Calculated properties

Formula & Space group & System & Theory & Cell volume per atom [Å³ per atom] & observed \\
\hline
ordered Sn0.25Si0.75O2 & Pmmm & (001) biaxial strain, ε = -1% & CHGNet 0.3.0 (machine-learned potential) & 9 & - \\
ZrSiS & P4/nmm & - & DFT-LDA & 16 & volume = 16.95 Å³/atom (diffraction) \\
Ga2AlAs3 & Cm & Cm order with 50% unlike pairs & PET-OMat-S (machine-learned potential) & 24 & - \\
zinc-blende CdS & F-43m & (110) biaxial strain, ε = -1.5% & GGA-PBEsol & 24 & unstrained CdS (F-43m): volume = 24.81 Å³/atom (diffraction) \\
InGaZnO4 & R3m & (0001) biaxial strain, ε = -1.2% & GGA-PBE & 12 & - \\
In7GaPSb7 & Cm & - & PET-OMat-S (machine-learned potential) & 34 & - \\
MoSeTe & P3m1 & at 2 GPa & DFT-LDA & 21 & - \\
Ti3Co3SiGe2 & P-62m & - & PET-OMat-S (machine-learned potential) & 13 & - \\